First-principles data

GGA-PBEsol predicts that Ag1 Al1 Se2 in R-3m, rhombohedral (using the AgAlS2 cell parameters) (remark: without LO-TO splitting) has an ω_max(Γ) of 447 cm^-1. r2SCAN meta-GGA gives O4 Rb2 Sb1 Tl1 in Imm2, orthorhombic (using the Rb2TlPO4 cell parameters) a calculated smallest valence-to-conduction band gap at the same k-point of 3.338 eV. rev-vdW-DF2 gives Al2 B1 N1 P2 in Cm, monoclinic an average electron effective mass of 0.32 m_0. AM05 gives Ta2 V1 W3 in P4/mmm, tetragonal (using the TiTa2W3 cell parameters) a DOS within ~0.2 eV of E_F of 0.841 states/eV per atom. BEEF-vdW predicts that Br2 Co1 F2 Ni1 in Pm, monoclinic has a highest spin moment of any atom of 2.598 μ_B and a mixing enthalpy with respect to P21/m CoFBr and P21/m NiFBr of 3.801 meV atom⁻¹. r2SCAN meta-GGA predicts that Al3 P2 Sb1 in P-4m2, tetragonal has an atomic volume of 23.2 Å³/atom. r2SCAN+SOC gives Li3 Zn1 in P63/mmc, hexagonal an atomic volume of 16.6 Å³/atom. HISS+SOC gives Br1 Cl5 Cs2 Li4 in I-42m, tetragonal a Voigt–Reuss–Hill shear modulus of 10.96 GPa, an aggregate Young's modulus Y (VRH) of 28.21 GPa, an ω_max(Γ) of the simulation cell of 399.0 cm^-1, a mixing enthalpy with respect to P-4m2 CsLi2Br3 and P-4m2 CsLi2Cl3 of 8.048 meV atom⁻¹, a Poisson's ratio from the Hill-averaged bulk and shear moduli of 0.286 and a polycrystalline longitudinal elastic wave velocity v_l of 3.527 km/s. Experiment gives RbI (Fm-3m) a bulk modulus of 10.6 GPa (300 K). PET-OMAD-S (machine-learned potential) predicts that rocksalt RbI has an incompressibility of 11 GPa. r2SCAN meta-GGA gives Mo2 N2 Ti1 Zr1 in Pm, monoclinic an electron-phonon coupling strength λ of 0.545 and a mean free path of electrons at room temperature of 3.694 nm. GGA-PBEsol gives pyrochlore Lu2Zr2O7 in Fd-3m, cubic a formation energy of -3.47 eV per atom. r2SCAN meta-GGA predicts that Al1 Ba1 Ga1 Se4 in P4/nbm, tetragonal (+1.5% biaxial (001) strain at constant perpendicular cell length) has a calculated smallest valence-to-conduction band gap at the same k-point of 2.683 eV. MACE-MPA-0 (machine-learned potential) predicts that As2 Ba1 Li1 Sc1 in I-4m2, tetragonal (remark: without LO-TO splitting) has an ω_max(Γ) of 343 cm^-1. GGA-PBEsol gives P1 Sb1 Si1 Zn1 in Cc, monoclinic (ε_biax = +1.5% in the (001) plane) a strain energy E_s of 3.238 meV atom⁻¹ and an average in-plane normal stress (+ tensile, − compressive) of 1.509 GPa. TASK predicts that Ba2 Ni1 O6 Pd1 in P-3m1, trigonal (remark: doubtful) has a harmonic mean of the directional hole effective masses of 2.250 m_0. HSE06 hybrid DFT gives Al1 In1 Ra1 Te4 in I222, orthorhombic (uniaxially strained by +2.4% along [100], zero transverse strain) a calculated smallest valence-to-conduction band gap at the same k-point of 2.244 eV, a strain energy E_s of 3.587 meV atom⁻¹ and a uniaxial tensile stress (negative in compression) of 1.216 GPa. MACE-MPA-0 (machine-learned potential) predicts that BeInAlSe4 in I-4 has an elastic modulus C44 of 32.63 GPa, a Poisson's ratio from the Hill-averaged bulk and shear moduli of 0.270, a polycrystalline longitudinal elastic wave velocity v_l of 4.041 km/s, a transverse acoustic velocity v_T in polycrystalline form of 2.270 km/s and an elastic-constant Debye temperature T_D of 257.2 K. r2SCAN+D3(BJ) predicts that HfTiSe4 in P2/m (-1% biaxial strain in the (100) plane) has a maximum distance from Ti to its first-shell neighbors of 2.568 Å and a lattice strain Δd/d_0 of the (100) planes of 0.470 %. N12 gives Al1 Bi2 O6 Sc1 in R3, rhombohedral a calculated E_gap of 3.10 eV. r2SCAN meta-GGA predicts that Ir2 Nb3 Zr3 in R32, rhombohedral has an atomic volume of 18.3 Å³/atom. r2SCAN-L predicts that Bi1 Cu4 Sn1 in F-43m, cubic has a DOS within ~0.2 eV of E_F of 0.334 states/eV per atom. optB88-vdW gives Al2B5N6P in R3m (+3% biaxial strain in the (0001) plane) a calculated E_gap of 0.36 eV. GGA-PBEsol predicts that CdBi2PbO6 in R3 has a lowest q = 0 optical phonon frequency ν_opt (minus sign if imaginary) of 81.67 cm^-1, a relative permittivity ε_r (electronic contribution, averaged over directions) of 6.804 and a polarization-averaged long-wavelength refractive index of 2.608. GGA-PBEsol gives Au1 Cs2 H1 in R-3m, rhombohedral a formation energy of -0.15 eV per atom. As measured, PdTe2 (P-3m1) has a volume of 23.90 Å³/atom (113 K, diffraction). DFT-LDA predicts that merenskyite (PdTe2) has an atomic volume of 23.2 Å³/atom. PET-OMat-S (machine-learned potential) predicts that B1 Co1 Pt1 Y2 in P4/mmm, tetragonal has an atomic volume of 18.6 Å³/atom. GGA-PBEsol predicts that Pb3 Se3 Sn1 Te1 in R3m, rhombohedral has a lowest q = 0 optical phonon frequency ν_opt (minus sign if imaginary) of 35.99 cm^-1. HSE06 hybrid DFT predicts that O3 W1 in P21/c, monoclinic (under +2.4% shear between [001] and [010]) (remark: doubtful) has a strain energy E_s of 1.592 meV atom⁻¹ and a σ_shear of 1.446 GPa. GGA-PBEsol predicts that N1 Sc2 Sn1 in R-3m, rhombohedral has an incompressibility of 116 GPa. r2SCAN meta-GGA gives Ga3AlBP5 in Imm2 (on the lattice of Ga3AlBAs5) a calculated E_gap of 1.13 eV. As measured, Au2 Mn1 (I4/mmm) has an ordered moment of 3.04 μB (tetragonal, for Mn, 290 K). GGA-PBEsol gives Au2 Mn1 in I4/mmm, tetragonal a DOS within ~0.2 eV of E_F of 0.312 states/eV per atom, an average band velocity magnitude at E_F of 8.062 10⁵ m/s, a spin polarization ratio near the Fermi energy of -0.68 % and a highest spin moment of any atom of 3.867 μ_B. GGA-PBEsol gives Cd1 Cu1 La2 in P4/mmm, tetragonal an elastic-constant Debye temperature T_D of 173.7 K.